Computed values

## LaScB2O6 [R-3, no. 148], -1.5% uniaxial strain along [11-20]
PBE0 results
calculated band gap: 7.48 eV

## Co3Zn2 [R-3m, no. 166], spins ferromagnetic
GGA-PBEsol results
remark: doubtful: it includes the strain energy of another functional's geometry
formation energy: 0.03 eV/atom

## LuGaPAs [Pmm2, no. 25], -0.8% biaxial strain in the (010) plane
GGA-PBE results
volume: 26.5 Å³/atom

## TiTa2NbN4 [P2/m, no. 10], on the lattice of ZrTa2NbN4
LDA results
calculated band gap: 0.00 eV

## MnNiF4 [Cmmm, no. 65], -1% biaxial strain in the (001) plane
PET-OMat-S (machine-learned potential) results
volume: 12.5 Å³/atom

## 8H-silicon carbide [P6_3mc, no. 186], +1.5% biaxial strain in the (0001) plane, other dimensions held
HSE06@PBE results
calculated smallest direct gap: 3.888 eV
measured: unstrained SiC (3C, F-43m): smallest direct gap = 6.0 eV (298 K)

## ordered Ta0.5Nb0.5N [P321, no. 150], +1.5% uniaxial strain along [1-100]
GGA-PBEsol results
density of states within about 0.4 eV of the Fermi level: 0.125 states/eV per atom
energy relative to the unstrained cell: 3.228 meV/atom
uniaxial stress, positive in tension: 6.265 GPa

## Co2ZrSnH6 [Amm2, no. 38], -0.8% biaxial strain in the (001) plane
PET-OMat-S (machine-learned potential) results
volume: 8.7 Å³/atom

## Sr3HfSnO7 [I4mm, no. 107]
WC results
remark: doubtful: it includes the strain energy of another functional's geometry
formation energy: -2.94 eV/atom

## Li4CaCdSi2 [R-3m, no. 166]
GGA-PBEsol results
remark: without LO-TO splitting
highest zone-center phonon frequency: 404 cm-1

## ZrSnS4, sheet
GGA-PBE results
ionization energy: 6.60 eV

## CsKAgSbCl6 [P4/nmm, no. 129]
LDA results
calculated band gap: 1.07 eV

## cadmium sulphide [P6_3mc, no. 186], on the lattice of CdSe
PET-OMat-S (machine-learned potential) results
shear modulus (Hill average): 17.98 GPa
Young's modulus (Hill average): 44.04 GPa
elastic constant C11: 52.06 GPa
elastic constant C12: 16.81 GPa
elastic constant C13: 11.52 GPa
elastic constant C33: 56.31 GPa
measured: unstrained CdS (P63mc): Young's modulus = 45 GPa, C11 = 90.7 GPa; unstrained CdS (hexagonal, P63mc): shear modulus = 15 GPa (polycrystal, 293 K), C12 = 53.2 GPa (single crystal, constant electric field); unstrained CdS (wurtzite, P63mc): C13 = 45.67 GPa (single crystal, 300 K, adiabatic), C33 = 93.8 GPa (300 K)

## ordered In0.75Ga0.25Se0.75S0.25 [P3m1, no. 156], -1% biaxial strain in the (0001) plane
PBE+D3(BJ) results
lattice constant a: 3.889 Å
lattice constant c: 16.53 Å
density: 5.238 g/cm³
mean distance to the nearest neighbour: 2.577 Å
shortest distance from In to its first shell of neighbours: 2.540 Å
longest distance from In to its first shell of neighbours: 2.794 Å

## Li5HfP3 [C2/c]
LDA results
remark: doubtful
mean electron effective mass: 0.43 m_e

## Li2SnMoO6 [R-3], -4.5% biaxial strain in the (0001) plane
PET-OMAD-S (machine-learned potential) results
remark: without LO-TO splitting
highest zone-center phonon frequency: 848 cm-1

## thortveitite-type magnesium pyroarsenate, -0.8% uniaxial strain along [100]
CHGNet 0.3.0 (machine-learned potential) results
volume: 12.3 Å³/atom
measured: unstrained Mg2As2O7 (C2/m): volume = 11.77 Å³/atom (diffraction)

## rutile (titanium dioxide)
GGA-PBE results
calculated band gap: 1.91 eV
measured: band gap = 3.0 eV (rutile)

## WN2 [P-6m2]
GGA-PBEsol results
lattice constant a: 2.896 Å
lattice constant c: 3.889 Å
density: 12.45 g/cm³
mean distance to the nearest neighbour: 1.634 Å
shortest distance from N to its first shell of neighbours: 1.410 Å
longest distance from N to its first shell of neighbours: 1.410 Å
measured: WN2 (phase not stated): density = 7.7 g/cm³ (298 K)

## Hf2CO [R-3m]
GGA-PBEsol results
volume: 11.9 Å³/atom

## TiSnS4 [P3m1, no. 156]
PBE+D3(BJ) results
lattice constant a: 3.531 Å
lattice constant c: 11.48 Å
density: 3.949 g/cm³
mean distance to the nearest neighbour: 2.497 Å

## WMoReS6, 2D form
r²SCAN results
calculated band gap: 0.00 eV

## CuAu-ordered In0.5Ga0.5P, +2% biaxial strain in the (001) plane, other dimensions held
HSE06@PBE results
calculated smallest direct gap: 1.225 eV
measured: unstrained In0.5Ga0.5P (alloy, F-43m): band gap = 1.9 eV (298 K, direct, random alloy (disordered Ga/In))

## Bi2S3 [R-3m], +2% uniaxial strain along [11-20], other dimensions held
PBE+D3(BJ) results
energy relative to the unstrained cell: 2.645 meV/atom
uniaxial stress, positive in tension: 1.819 GPa